First-principles data

Calculations on Li2MgCd [F-43m] with r2SCAN meta-GGA yield a calculated band gap Eg of 0.0 eV.
As measured, AgBiSe2 (P-3m1) has a band gap of 0.6 eV (at an unstated temperature). Calculations on beta-silver bismuth selenide with HSE06 hybrid DFT yield a calculated band gap Eg of 0.7 eV.
Calculations on RbTlCl₂ [Fm-3m] with DD-r2SCANH with spin-orbit coupling yield a calculated band gap Eg of 5.7 eV.
With HSE06 hybrid DFT, we obtain for KSbCl₆ [C2/c] a calculated band gap Eg of 3.4 eV.
With HSE06 hybrid DFT, we obtain for Mg₂PbP₂ [P6₃/mmc] a calculated band gap Eg of 0.8 eV.
With DD-r2SCANH with spin-orbit coupling, we obtain for LuTiNbO₆ [P3] a calculated band gap Eg of 5.8 eV.
Calculations on Sr₃BP₃ [P6₃/m] with r2SCAN meta-GGA yield a calculated band gap Eg of 1.6 eV.
Calculations on K₂Li₂ZrTe₄ [C2/m] with HSE06 hybrid DFT yield a calculated band gap Eg of 0.9 eV.
Calculations on aluminum arsenate [I-4] with r2SCAN+rVV10 yield a calculated band gap Eg of 5.3 eV.
Calculations on Sr₈Al₁₂O₂₁Te₂ [Pm] with HSE06 hybrid DFT yield a calculated band gap Eg of 3.4 eV.
Calculations on Rb2InAlF6 [Fm-3m] with HSE06 hybrid DFT yield a calculated band gap Eg of 5.1 eV.
With r2SCAN+rVV10, we obtain for SrCu [P6₃/mmc] a calculated band gap Eg of 0.0 eV.
With DFT (PBEsol), we obtain for MgIr₂Si [Fm-3m] a calculated band gap Eg of 0.0 eV.
With G0W0 with spin-orbit coupling, we obtain for Rb2SiH6 [Fm-3m] a calculated band gap Eg of 4.8 eV.
Calculations on ScWTcRu [F-43m] with r2SCAN meta-GGA yield a calculated band gap Eg of 0.0 eV.
Calculations on BeSn₂F₆ [C2] with HSE06 hybrid DFT yield a calculated band gap Eg of 4.8 eV.
When SrZnSnSe4 (orthorhombic) is measured, the band gap is 2.14 eV. With r2SCAN+rVV10, we obtain for SrZnSnSe₄ [Ama2] a calculated band gap Eg of 2.0 eV.
Calculations on BaCaSn [Pnma] with r2SCAN+rVV10 yield a calculated band gap Eg of 0.5 eV.
With HSE06 hybrid DFT, we obtain for SnGe₂O₆ [P-31m] a calculated band gap Eg of 3.5 eV.
Calculations on KZrS2 [R-3m] with DFT (PBE) yield a calculated band gap Eg of 0.0 eV.
When WMoS4 (alloy, P63/mmc) is measured, the band gap is 1.4 eV (photoluminescence at ambient conditions). Calculations on WMoS₄ [P-6m2] with GW (G0W0 from r2SCAN) yield a calculated band gap Eg of 1.4 eV.
Calculations on sodium hydrogen difluoride [Pnnm] with r2SCAN meta-GGA yield a calculated band gap Eg of 8.1 eV.
Calculations on LuAlGeO₅ [Pbam] with an optimally tuned hybrid with spin-orbit coupling yield a calculated band gap Eg of 7.2 eV.
Calculations on SmCrSe₃ [Pnma] with HSE06 hybrid DFT (remark: 4f levels left out) yield a calculated band gap Eg of 0.7 eV.
With HSE06 hybrid DFT, we obtain for Ga2SnO4 [Ama2] a calculated band gap Eg of 4.2 eV.
With HSE06 hybrid DFT, we obtain for Sr₂SnSe₄ [Ama2] a calculated band gap Eg of 2.5 eV.
With HSE06 hybrid DFT, we obtain for MgCdS₂ [R-3m] a calculated band gap Eg of 2.4 eV.
Calculations on GaVO4 [I41md] with DD-r2SCANH with spin-orbit coupling yield a calculated band gap Eg of 2.0 eV.
In experiments on Cu4TiSe4 (P-43m), the smallest direct gap is 1.35 eV (cubic, Cu-disordered, powder, UV-Vis spectrophotometry). With DD-r2SCANH with spin-orbit coupling, we obtain for Cu4TiSe4 [P-43m] a calculated band gap Eg of 2.0 eV.
With HSE06 hybrid DFT, we obtain for BaPb₂Cl₃F₃ [P-62m] a calculated band gap Eg of 4.2 eV.
Calculations on Nb2BTe2 [P-3m1] with optB88-vdW yield a calculated band gap Eg of 0.0 eV.
With HSE06 hybrid DFT, we obtain for AuOCl [P21/c] a calculated band gap Eg of 1.7 eV.